Relaxed structures from a DFT study of Ir on Ba's site in BaTiO3 (R3m)

They can include metastable forms and reference structures, such as a clean host or a free molecule. Learned potentials proposed many of the starting structures, and made any amorphous part.

A periodic cell (Ba25IrO78Ti26, charge +5), relaxed in r2SCAN with forces of up to 0.11 eV/Å left:
130
Lattice="-2.8399 11.4772 -4.6628 -8.5196 -1.6396 -9.3255 -5.6797 6.5584 9.3255" pbc="T T T"
O -9.92 4.13 -11.543
O -9.934 8.907 -11.435
Ti -11.276 9.682 -10.465
Ba -8.493 8.2 -9.255
O -12.757 10.729 -9.293
O -9.942 10.684 -9.276
O -8.537 3.267 -9.23
O -9.957 5.78 -9.203
O -11.37 8.216 -9.209
O -7.112 10.684 -9.184
O -14.168 13.127 -9.227
Ti -11.357 6.488 -8.175
Ti -8.485 11.498 -8.218
Ti -8.496 1.864 -8.014
O -8.367 -0.216 -7.301
O -9.9 2.378 -6.959
Ba -11.333 9.857 -6.976
O -7.121 2.448 -6.896
O -11.327 4.921 -6.885
O -5.666 4.89 -6.872
Ba -8.521 4.977 -6.922
O -12.794 7.397 -6.862
O -7.09 7.377 -6.88
O -8.509 9.813 -6.865
Ba -5.681 9.842 -6.936
O -12.747 12.334 -6.882
O -9.973 12.32 -6.878
O -9.89 7.423 -6.84
Ti -8.525 8.227 -5.862
Ti -11.333 13.133 -5.916
Ti -5.571 3.351 -5.823
Ti -11.472 3.35 -5.741
Ba -8.493 1.665 -4.6
O -9.886 4.113 -4.565
O -4.247 4.106 -4.565
Ba -5.702 6.549 -4.616
Ba -11.341 6.589 -4.628
O -12.742 9.047 -4.565
O -3.224 10.869 -4.564
O -5.684 11.446 -4.552
Ba -14.154 11.475 -4.647
Ba -8.533 11.516 -4.636
O -5.678 1.615 -4.538
O -7.104 4.128 -4.545
O -8.515 6.549 -4.515
O -6.918 9.033 -4.537
O -9.922 9.073 -4.53
O -11.369 11.485 -4.53
O -15.662 13.875 -4.527
O -9.892 13.965 -4.548
O -12.898 14.088 -4.537
Ti -8.497 4.908 -3.565
Ti -11.325 9.887 -3.558
Ti -2.805 4.974 -3.541
Ti -14.304 14.669 -3.458
Ti -5.838 10.01 -3.316
Ba -11.36 3.327 -2.253
Ba -5.65 3.29 -2.29
Ba -14.203 8.238 -2.328
Ba -8.48 8.223 -2.3
O -5.608 8.195 -2.27
Ba -2.841 8.178 -2.255
Ba -5.63 13.145 -2.319
Ba -11.379 13.165 -2.314
O -4.267 0.835 -2.214
O -2.8 3.229 -2.162
O -8.506 3.272 -2.218
O -10.029 5.713 -2.2
O -4.274 5.747 -2.211
O -7.071 5.779 -2.198
O -11.359 8.168 -2.239
O -4.248 10.604 -2.219
O -12.807 10.688 -2.207
O -9.917 10.695 -2.201
O -7.108 10.678 -2.23
O -14.197 13.11 -2.24
O -8.508 13.101 -2.208
O -12.773 15.637 -2.224
O -13.035 5.778 -1.808
Ti -2.839 1.585 -1.253
Ti -5.67 6.558 -1.237
Ti -11.182 6.69 -1.164
Ti -14.189 11.463 -1.222
Ti -8.628 11.593 -1.129
O -1.066 2.139 -0.023
Ba -8.475 4.922 0.044
Ba -2.856 4.929 0.045
Ba -8.537 14.784 0.015
O -4.215 2.489 0.146
O -5.662 4.909 0.123
Ir -13.702 5.788 0.097
O -9.937 7.343 0.079
O -7.105 7.422 0.108
O -4.21 7.402 0.133
O -12.703 7.456 0.113
O -8.51 9.807 0.125
Ba -11.325 9.892 0.059
Ba -5.657 9.852 0.071
O -12.739 12.322 0.125
O -9.907 12.322 0.117
O -7.04 12.324 0.093
O -11.349 14.723 0.138
O -11.821 4.994 0.216
Ti -5.622 13.136 1.044
Ti -5.661 3.294 1.1
Ti -8.402 8.261 1.167
Ti -11.426 13.172 1.157
O -7.121 4.117 2.445
O -8.504 6.545 2.444
Ba -11.294 6.582 2.43
Ba -5.681 6.572 2.384
O -9.972 9.044 2.444
O -7.089 9.029 2.436
O -5.645 11.445 2.433
Ba -8.486 11.501 2.365
O -7.067 13.932 2.396
O -8.499 16.347 2.42
O -4.209 4.15 2.479
O -9.902 14.014 2.57
Ti -8.521 4.929 3.408
Ti -8.347 14.73 3.357
Ti -5.605 9.88 3.458
Ba -8.504 8.229 4.682
O -7.046 5.748 4.767
O -4.193 5.771 4.796
O -5.629 8.158 4.833
O -7.13 10.714 4.785
O -8.546 13.137 4.807
Ti -5.822 6.583 5.853
O -7.205 7.333 6.974

A periodic cell (Ba25IrO78Ti26, charge +1), relaxed in r2SCAN with forces of up to 0.14 eV/Å left:
130
Lattice="-2.8399 11.4772 -4.6628 -8.5196 -1.6396 -9.3255 -5.6797 6.5584 9.3255" pbc="T T T"
O -9.909 4.127 -11.558
O -9.964 9.002 -11.534
Ti -11.378 9.827 -10.656
Ba -8.529 8.2 -9.304
O -8.489 3.197 -9.226
O -9.96 5.738 -9.217
O -11.366 8.161 -9.22
O -12.818 10.67 -9.22
O -9.902 10.677 -9.226
O -7.113 10.667 -9.232
O -14.2 13.09 -9.233
Ti -8.519 11.458 -8.257
Ti -8.626 1.583 -8.225
Ti -11.354 6.569 -8.238
Ba -8.517 4.911 -6.991
Ba -11.349 9.839 -7.003
O -8.546 -0.006 -6.873
O -7.037 2.438 -6.937
O -9.942 2.471 -6.882
O -11.356 4.887 -6.877
O -5.669 4.899 -6.886
O -12.812 7.395 -6.882
O -9.899 7.402 -6.888
O -7.101 7.4 -6.892
O -8.5 9.826 -6.896
Ba -5.64 9.864 -6.936
O -12.738 12.314 -6.891
O -9.934 12.318 -6.882
Ti -11.358 3.27 -5.907
Ti -5.687 3.262 -5.919
Ti -8.478 8.218 -5.901
Ti -11.335 13.119 -5.913
Ba -8.512 1.631 -4.651
Ba -11.321 6.578 -4.681
Ba -5.671 6.567 -4.655
Ba -14.183 11.465 -4.666
Ba -8.499 11.474 -4.657
O -5.668 1.613 -4.56
O -7.115 4.098 -4.578
O -4.222 4.111 -4.551
O -8.506 6.531 -4.556
O -12.751 9.027 -4.561
O -9.959 9.046 -4.556
O -7.07 9.037 -4.564
O -11.363 11.467 -4.563
O -12.847 14.015 -4.559
O -9.922 13.951 -4.552
O -9.911 4.119 -4.549
O -4.289 9.003 -4.541
O -5.709 11.471 -4.543
O -15.595 13.804 -4.494
Ti -8.489 4.912 -3.587
Ti -2.837 4.905 -3.571
Ti -11.342 9.862 -3.584
Ti -5.601 9.883 -3.595
Ti -14.304 14.696 -3.564
O -12.693 5.796 -2.37
Ba -11.321 3.261 -2.331
Ba -5.653 3.266 -2.325
Ba -14.192 8.239 -2.329
Ba -8.459 8.232 -2.341
Ba -2.864 8.199 -2.306
Ba -11.375 13.137 -2.332
Ba -5.691 13.092 -2.306
O -12.78 15.646 -2.275
O -4.111 0.832 -2.236
O -2.784 3.231 -2.234
O -8.498 3.256 -2.226
O -7.066 5.74 -2.236
O -4.27 5.738 -2.223
O -9.935 5.766 -2.2
O -11.338 8.198 -2.202
O -5.677 8.154 -2.208
O -4.278 10.649 -2.211
O -12.803 10.689 -2.227
O -9.926 10.685 -2.233
O -7.145 10.686 -2.204
O -14.197 13.109 -2.217
O -8.527 13.11 -2.222
Ti -5.67 6.554 -1.255
Ti -11.214 6.645 -1.199
Ti -14.204 11.481 -1.242
Ti -8.525 11.488 -1.247
Ti -2.818 1.649 -1.148
Ir -13.678 5.226 -0.789
O -11.717 4.849 -0.031
Ba -8.493 4.902 0.015
Ba -2.849 4.943 0.011
O -13.023 7.114 -0.028
Ba -5.68 9.842 0.008
Ba -11.363 9.88 0.02
Ba -8.524 14.744 0.006
O -4.286 2.464 0.085
O -5.688 4.885 0.108
O -10.006 7.345 0.116
O -7.166 7.385 0.106
O -4.245 7.389 0.121
O -8.552 9.788 0.108
O -12.761 12.319 0.11
O -9.975 12.321 0.112
O -7.092 12.316 0.123
O -11.377 14.741 0.086
O -1.525 2.561 0.169
Ti -5.682 3.276 1.095
Ti -8.477 8.232 1.147
Ti -11.376 13.137 1.083
Ti -5.672 13.117 1.08
Ba -11.418 6.532 2.319
Ba -5.677 6.554 2.329
Ba -8.527 11.508 2.345
O -7.127 4.128 2.443
O -4.228 4.108 2.424
O -8.52 6.544 2.444
O -9.952 9.024 2.436
O -7.097 9.029 2.405
O -5.688 11.454 2.439
O -7.137 14.018 2.437
O -9.875 14.058 2.422
O -8.394 16.61 2.714
Ti -8.563 4.917 3.41
Ti -5.671 9.852 3.423
Ti -8.499 14.763 3.517
Ba -8.539 8.207 4.672
O -8.53 13.1 4.749
O -4.299 5.728 4.753
O -7.08 5.756 4.842
O -5.714 8.176 4.751
O -7.123 10.677 4.753
Ti -5.664 6.569 5.705
O -6.859 7.391 7.379

A periodic cell (Ba25IrO78Ti26, charge +3), relaxed in r2SCAN with forces of up to 0.13 eV/Å left:
130
Lattice="-2.8399 11.4772 -4.6628 -8.5196 -1.6396 -9.3255 -5.6797 6.5584 9.3255" pbc="T T T"
Ir -10.658 9.87 -13.085
O -9.873 4.115 -11.524
O -9.816 9.112 -11.513
Ti -11.33 9.877 -10.21
O -8.428 3.159 -9.262
O -11.365 8.211 -9.298
O -12.77 10.63 -9.338
O -9.937 5.752 -9.207
Ba -8.472 8.2 -9.24
O -9.98 10.664 -9.216
O -7.146 10.66 -9.231
O -14.162 13.104 -9.217
Ti -11.327 6.466 -8.155
Ti -8.559 1.691 -8.063
Ti -8.396 11.557 -8.122
O -8.381 -0.118 -7.026
O -7.044 2.398 -6.98
Ba -8.497 4.917 -6.955
Ba -5.684 9.885 -6.991
O -9.829 2.366 -6.94
O -11.31 4.911 -6.91
O -5.682 4.882 -6.875
O -12.775 7.41 -6.871
O -9.909 7.403 -6.893
O -7.114 7.399 -6.87
Ba -11.347 9.841 -6.906
O -8.53 9.807 -6.873
O -12.724 12.297 -6.906
O -9.954 12.32 -6.878
Ti -5.622 3.296 -5.868
Ti -8.506 8.203 -5.888
Ti -11.323 13.133 -5.904
Ti -11.474 3.318 -5.745
O -4.36 8.946 -4.675
O -5.686 1.634 -4.558
Ba -8.5 1.666 -4.597
O -7.123 4.099 -4.565
O -4.23 4.146 -4.568
Ba -11.345 6.579 -4.618
Ba -5.676 6.556 -4.639
Ba -14.173 11.445 -4.626
Ba -8.509 11.496 -4.637
O -5.751 11.46 -4.623
O -12.86 13.953 -4.598
O -9.898 4.111 -4.545
O -8.515 6.529 -4.53
O -12.747 9.044 -4.515
O -9.968 9.021 -4.512
O -7.078 9.05 -4.54
O -11.349 11.456 -4.53
O -9.926 13.961 -4.542
O -15.907 14.525 -4.425
Ti -5.66 9.887 -3.655
Ti -8.49 4.908 -3.567
Ti -2.814 4.949 -3.558
Ti -11.338 9.868 -3.549
Ti -13.989 14.708 -3.366
O -3.772 10.802 -2.736
O -12.738 5.694 -2.357
O -4.29 0.803 -2.291
Ba -5.63 3.301 -2.298
Ba -14.187 8.192 -2.28
Ba -8.478 8.214 -2.302
Ba -2.82 8.225 -2.304
O -14.214 13.122 -2.279
Ba -11.275 13.108 -2.281
Ba -5.635 13.11 -2.304
O -12.737 15.534 -2.278
O -2.832 3.242 -2.224
Ba -11.384 3.316 -2.238
O -8.504 3.262 -2.213
O -9.971 5.734 -2.151
O -7.04 5.782 -2.22
O -4.245 5.774 -2.213
O -5.6 8.229 -2.2
O -12.771 10.707 -2.2
O -9.851 10.662 -2.21
O -6.989 10.697 -2.197
O -8.474 13.079 -2.208
O -11.431 8.147 -2.096
Ti -11.287 6.55 -1.163
Ti -5.636 6.591 -1.246
Ti -14.163 11.433 -1.201
Ti -8.451 11.486 -1.228
Ti -2.708 1.703 -1.093
Ba -8.449 4.939 0.048
Ba -2.835 4.924 0.037
Ba -11.292 9.887 0.045
Ba -8.525 14.767 0.027
O -4.291 2.465 0.095
O -1.508 2.489 0.072
O -5.655 4.902 0.121
O -13.11 6.729 0.106
O -9.991 7.388 0.136
O -7.131 7.403 0.113
O -4.212 7.413 0.136
O -8.49 9.809 0.121
Ba -5.677 9.833 0.079
O -12.762 12.312 0.11
O -9.953 12.309 0.116
O -11.361 14.719 0.106
O -11.491 4.947 0.215
O -7.053 12.336 0.154
Ti -5.654 3.295 1.093
Ti -8.476 8.214 1.124
Ti -11.341 13.124 1.096
Ti -5.776 13.216 1.231
O -8.539 16.349 2.333
O -7.088 4.111 2.444
O -4.172 4.102 2.43
O -8.5 6.539 2.43
Ba -5.661 6.58 2.385
O -7.061 9.042 2.431
Ba -8.506 11.51 2.374
O -5.65 11.46 2.449
O -9.89 13.951 2.422
Ba -11.239 6.607 2.474
O -9.934 9.058 2.462
O -7.035 13.993 2.465
Ti -5.654 9.838 3.448
Ti -8.371 4.99 3.524
Ti -8.66 14.894 3.463
O -7.13 5.723 4.713
O -4.216 5.705 4.689
Ba -8.476 8.234 4.718
O -5.67 8.155 4.769
O -7.106 10.685 4.787
O -8.448 13.145 4.8
Ti -5.661 6.689 5.999
O -7.088 7.389 7.055

A periodic cell (Ba25IrO78Ti26, charge -1), relaxed in r2SCAN:
130
Lattice="-2.8399 11.4772 -4.6628 -8.5196 -1.6396 -9.3255 -5.6797 6.5584 9.3255" pbc="T T T"
O -9.967 4.089 -11.499
O -9.972 9.004 -11.505
Ti -11.418 9.848 -10.611
Ba -8.602 8.167 -9.286
O -8.557 3.245 -9.168
O -11.405 8.15 -9.157
O -12.87 10.683 -9.168
O -9.997 10.678 -9.193
O -7.225 10.673 -9.245
O -10.018 5.73 -9.149
Ti -8.574 1.546 -8.229
Ti -11.423 6.554 -8.176
Ti -8.67 11.495 -8.185
Ba -6.007 9.682 -7.147
Ba -8.583 4.875 -6.929
Ba -11.437 9.839 -6.939
O -8.641 9.776 -6.855
O -9.989 12.289 -6.869
O -8.574 0.009 -6.831
O -10.033 2.477 -6.811
O -7.113 2.47 -6.829
O -11.434 4.884 -6.823
O -5.723 4.901 -6.84
O -7.228 7.336 -6.847
O -10.001 7.362 -6.824
O -12.809 12.305 -6.835
Ti -11.421 3.268 -5.846
Ti -5.751 3.262 -5.843
Ti -8.634 8.153 -5.834
Ti -11.474 13.137 -5.804
Ir -4.129 10.745 -5.381
Ba -8.594 1.653 -4.588
Ba -11.43 6.545 -4.588
Ba -5.749 6.554 -4.601
Ba -14.244 11.466 -4.583
Ba -8.58 11.459 -4.614
O -5.747 1.627 -4.507
O -9.979 4.117 -4.494
O -7.179 4.119 -4.508
O -4.285 4.109 -4.495
O -8.578 6.542 -4.503
O -12.803 9.014 -4.503
O -9.998 9.005 -4.508
O -7.054 9.063 -4.533
O -11.4 11.426 -4.515
O -15.573 13.866 -4.502
O -12.804 13.923 -4.538
O -9.953 13.937 -4.512
O -4.17 8.952 -4.379
O -5.707 11.605 -4.391
Ti -8.604 4.922 -3.494
Ti -2.896 4.9 -3.508
Ti -11.423 9.808 -3.502
Ti -5.674 9.859 -3.51
Ti -14.348 14.809 -3.538
Ba -5.748 3.277 -2.263
O -12.753 5.775 -2.256
Ba -8.569 8.191 -2.267
Ba -11.428 13.108 -2.281
O -4.244 0.808 -2.165
O -8.565 3.243 -2.181
O -2.887 3.229 -2.186
Ba -11.441 3.289 -2.237
O -9.987 5.74 -2.182
O -4.322 5.743 -2.174
O -7.117 5.752 -2.175
Ba -14.255 8.162 -2.244
O -11.395 8.173 -2.183
O -5.718 8.162 -2.179
Ba -2.851 8.192 -2.236
O -12.841 10.643 -2.186
O -9.957 10.665 -2.178
O -7.169 10.672 -2.18
O -14.238 13.053 -2.15
O -8.57 13.092 -2.171
Ba -5.716 13.137 -2.247
O -12.804 15.586 -2.203
O -4.311 10.652 -2.107
Ti -11.486 6.515 -1.183
Ti -5.723 6.568 -1.19
Ti -14.246 11.437 -1.177
Ti -8.558 11.464 -1.199
Ti -2.922 1.656 -1.13
O -4.329 2.477 0.135
O -11.362 4.885 0.121
Ba -8.576 4.92 0.053
Ba -2.889 4.921 0.073
O -12.82 7.408 0.117
Ba -11.408 9.806 0.058
Ba -5.73 9.836 0.073
O -11.429 14.663 0.099
Ba -8.602 14.748 0.074
O -1.482 2.557 0.157
O -5.731 4.882 0.161
O -9.946 7.397 0.169
O -7.161 7.39 0.158
O -4.297 7.38 0.159
O -8.56 9.814 0.156
O -12.807 12.263 0.157
O -10.014 12.286 0.168
O -7.137 12.312 0.16
O -5.748 14.741 0.176
Ti -8.574 8.193 1.14
Ti -11.427 13.046 1.135
Ti -5.745 13.121 1.146
Ti -5.748 3.282 1.157
Ba -11.436 6.548 2.36
Ba -5.742 6.548 2.401
Ba -8.577 11.47 2.401
O -7.169 4.105 2.475
O -4.3 4.1 2.493
O -8.561 6.526 2.481
O -10.009 9.027 2.5
O -7.135 9.028 2.501
O -4.351 9.02 2.495
O -5.746 11.446 2.497
O -9.967 13.991 2.506
O -7.187 13.955 2.488
O -8.497 16.448 2.591
Ti -8.613 4.913 3.446
Ti -5.754 9.833 3.485
Ti -8.572 14.731 3.53
Ba -8.598 8.172 4.739
O -4.365 5.73 4.834
O -5.763 8.159 4.831
O -7.171 10.653 4.825
O -8.56 13.068 4.806
O -7.145 5.74 4.863
Ti -5.735 6.556 5.817
O -7.062 7.399 7.264

A periodic cell (Ba25IrO78Ti26, atomic moments summing to 0.9 μB), relaxed in r2SCAN with forces of up to 0.11 eV/Å left:
130
Lattice="-2.8399 11.4772 -4.6628 -8.5196 -1.6396 -9.3255 -5.6797 6.5584 9.3255" pbc="T T T"
O -9.97 4.091 -11.505
O -9.973 9.004 -11.509
Ti -11.411 9.844 -10.619
Ba -8.598 8.167 -9.288
O -8.558 3.238 -9.175
O -10.016 5.727 -9.151
O -11.404 8.145 -9.158
O -12.871 10.68 -9.171
O -9.992 10.672 -9.197
O -7.211 10.661 -9.238
Ti -8.574 1.543 -8.239
Ti -11.425 6.55 -8.183
Ti -8.672 11.49 -8.187
Ba -5.977 9.693 -7.13
Ba -8.584 4.871 -6.935
Ba -11.433 9.838 -6.944
O -8.621 9.777 -6.854
O -9.989 12.285 -6.872
O -8.574 0.002 -6.839
O -10.037 2.472 -6.814
O -7.115 2.464 -6.836
O -11.438 4.879 -6.818
O -5.724 4.894 -6.845
O -7.216 7.342 -6.85
O -9.998 7.363 -6.831
O -12.812 12.303 -6.839
Ti -11.42 3.257 -5.852
Ti -5.759 3.255 -5.852
Ti -8.639 8.146 -5.847
Ti -11.481 13.131 -5.812
Ir -4.042 10.812 -5.307
Ba -8.594 1.648 -4.594
Ba -11.428 6.542 -4.593
Ba -5.764 6.534 -4.601
Ba -14.232 11.459 -4.582
Ba -8.585 11.46 -4.614
O -5.742 1.619 -4.512
O -9.985 4.112 -4.497
O -7.184 4.111 -4.512
O -4.283 4.115 -4.496
O -8.578 6.539 -4.51
O -12.801 9.013 -4.509
O -9.993 9.003 -4.513
O -7.031 9.065 -4.526
O -11.397 11.424 -4.518
O -15.578 13.866 -4.508
O -12.809 13.92 -4.54
O -9.948 13.941 -4.511
O -4.175 8.972 -4.359
O -5.676 11.552 -4.444
Ti -8.618 4.914 -3.5
Ti -2.895 4.879 -3.505
Ti -11.425 9.803 -3.508
Ti -14.346 14.799 -3.547
Ti -5.709 9.796 -3.436
Ba -5.768 3.271 -2.269
O -12.759 5.769 -2.258
Ba -8.586 8.178 -2.261
Ba -11.431 13.107 -2.282
Ba -5.721 13.126 -2.262
O -4.235 0.816 -2.17
O -8.572 3.241 -2.183
Ba -11.452 3.284 -2.241
O -2.893 3.254 -2.201
O -9.993 5.733 -2.188
O -7.117 5.753 -2.174
O -4.332 5.752 -2.178
Ba -14.248 8.169 -2.247
O -11.398 8.166 -2.187
O -5.732 8.181 -2.182
Ba -2.852 8.189 -2.228
O -12.839 10.645 -2.19
O -9.952 10.665 -2.181
O -7.158 10.659 -2.186
O -14.239 13.053 -2.155
O -8.565 13.088 -2.182
O -12.798 15.583 -2.2
O -4.313 10.655 -2.114
Ti -11.489 6.511 -1.188
Ti -5.73 6.537 -1.176
Ti -14.252 11.437 -1.185
Ti -8.573 11.466 -1.192
Ti -2.952 1.703 -1.138
O -4.315 2.466 0.123
O -11.367 4.877 0.116
Ba -8.587 4.916 0.052
O -5.729 4.888 0.147
Ba -2.889 4.927 0.08
O -12.825 7.4 0.112
Ba -11.412 9.803 0.053
O -8.563 9.809 0.149
Ba -5.731 9.828 0.077
O -11.422 14.666 0.113
Ba -8.6 14.744 0.072
O -1.488 2.551 0.151
O -9.948 7.391 0.166
O -7.164 7.385 0.159
O -4.298 7.38 0.157
O -12.804 12.265 0.154
O -10.005 12.284 0.156
O -7.137 12.308 0.157
O -5.752 14.732 0.171
Ti -8.578 8.189 1.133
Ti -11.435 13.046 1.134
Ti -5.732 13.105 1.129
Ti -5.771 3.287 1.175
Ba -11.437 6.544 2.354
Ba -5.741 6.546 2.398
Ba -8.581 11.447 2.388
O -7.156 4.098 2.466
O -4.303 4.096 2.488
O -8.56 6.519 2.482
O -10.01 9.022 2.496
O -7.134 9.026 2.498
O -4.351 9.022 2.494
O -5.749 11.45 2.495
O -9.967 13.987 2.518
O -7.203 13.972 2.49
O -8.591 16.478 2.653
Ti -8.622 4.919 3.452
Ti -5.75 9.832 3.472
Ti -8.566 14.641 3.566
Ba -8.604 8.172 4.725
O -5.768 8.169 4.826
O -7.179 10.663 4.823
O -8.564 13.086 4.796
O -7.148 5.745 4.868
O -4.379 5.722 4.853
Ti -5.741 6.579 5.804
O -7.059 7.419 7.277

A periodic cell (Ba25IrO78Ti26, charge +2, atomic moments summing to 0.9 μB), relaxed in r2SCAN with forces of up to 0.10 eV/Å left:
130
Lattice="-2.8399 11.4772 -4.6628 -8.5196 -1.6396 -9.3255 -5.6797 6.5584 9.3255" pbc="T T T"
Ir -10.813 9.542 -13.023
O -9.871 4.124 -11.512
O -9.861 8.987 -11.434
Ti -11.32 9.838 -10.187
O -12.751 10.67 -9.343
O -8.518 3.316 -9.203
O -9.945 5.797 -9.183
O -11.368 8.24 -9.216
Ba -8.453 8.19 -9.203
O -9.979 10.674 -9.238
O -7.138 10.665 -9.214
O -14.174 13.126 -9.171
Ti -8.401 1.602 -8.235
Ti -11.322 6.464 -8.111
Ti -8.37 11.553 -8.105
O -8.329 -0.227 -7.239
Ba -5.644 9.881 -6.96
O -7.091 2.424 -6.879
O -11.309 4.922 -6.877
Ba -8.477 4.909 -6.929
O -5.676 4.875 -6.853
O -9.9 7.404 -6.86
Ba -11.336 9.849 -6.879
O -8.516 9.814 -6.872
O -12.726 12.302 -6.879
O -9.953 12.317 -6.857
O -9.934 2.434 -6.822
O -12.775 7.413 -6.841
O -7.103 7.402 -6.843
Ti -5.637 3.278 -5.86
Ti -8.482 8.214 -5.86
Ti -11.313 13.123 -5.879
Ti -11.314 3.224 -5.836
Ba -8.488 1.666 -4.581
Ba -5.674 6.549 -4.615
Ba -11.314 6.569 -4.603
O -4.365 8.931 -4.647
Ba -14.174 11.468 -4.596
Ba -8.483 11.502 -4.619
O -5.708 11.46 -4.588
O -12.882 14.007 -4.581
O -5.678 1.626 -4.529
O -9.909 4.12 -4.5
O -7.121 4.11 -4.518
O -4.227 4.124 -4.536
O -8.518 6.535 -4.494
O -7.087 9.05 -4.528
O -12.733 9.064 -4.519
O -9.947 9.06 -4.528
O -11.352 11.483 -4.506
O -9.915 13.959 -4.522
O -15.903 14.277 -4.407
Ti -5.63 9.863 -3.621
Ti -8.494 4.907 -3.528
Ti -2.814 4.931 -3.541
Ti -11.32 9.855 -3.533
Ti -14.023 14.68 -3.31
O -3.933 10.647 -2.578
O -4.272 0.807 -2.262
Ba -5.622 3.294 -2.27
O -12.771 5.782 -2.271
Ba -14.162 8.209 -2.306
Ba -8.473 8.214 -2.287
O -14.169 13.127 -2.252
Ba -11.278 13.112 -2.26
Ba -5.596 13.096 -2.32
O -12.775 15.57 -2.281
O -2.815 3.242 -2.202
Ba -11.374 3.337 -2.211
O -8.498 3.26 -2.188
O -7.053 5.77 -2.183
O -4.257 5.756 -2.184
Ba -2.827 8.14 -2.227
O -11.317 8.185 -2.212
O -5.622 8.201 -2.183
O -12.768 10.69 -2.17
O -9.842 10.685 -2.196
O -7.008 10.701 -2.176
O -8.462 13.095 -2.184
O -9.99 5.729 -2.096
Ti -11.336 6.629 -1.164
Ti -5.652 6.574 -1.211
Ti -8.444 11.489 -1.214
Ti -2.64 1.657 -1.134
Ti -14.151 11.391 -1.134
Ba -2.817 4.904 0.047
O -12.748 7.57 0.033
Ba -8.495 14.786 0.047
O -4.274 2.485 0.146
O -1.397 2.509 0.072
Ba -8.457 4.935 0.068
O -9.925 7.371 0.14
O -7.102 7.404 0.137
O -8.485 9.81 0.141
Ba -5.661 9.837 0.077
Ba -11.284 9.88 0.054
O -12.741 12.323 0.134
O -9.934 12.327 0.137
O -11.356 14.731 0.128
O -5.658 4.903 0.15
O -4.205 7.412 0.164
O -7.04 12.345 0.173
O -11.784 5.038 0.252
Ti -5.642 3.283 1.12
Ti -8.467 8.202 1.133
Ti -11.318 13.134 1.12
Ti -5.763 13.207 1.249
Ba -11.27 6.599 2.448
Ba -5.631 6.561 2.407
O -7.049 9.045 2.45
Ba -8.502 11.499 2.394
O -9.886 13.944 2.441
O -8.529 16.36 2.401
O -7.107 4.11 2.474
O -4.19 4.121 2.482
O -8.493 6.542 2.451
O -9.945 9.044 2.477
O -5.636 11.475 2.452
O -7.043 13.988 2.498
Ti -8.368 4.999 3.544
Ti -5.649 9.842 3.465
Ti -8.614 14.869 3.486
O -7.127 5.732 4.738
Ba -8.461 8.226 4.724
O -4.277 5.773 4.81
O -5.667 8.187 4.785
O -7.1 10.693 4.789
O -8.471 13.115 4.821
Ti -5.54 6.636 5.908
O -7.118 7.402 7.08
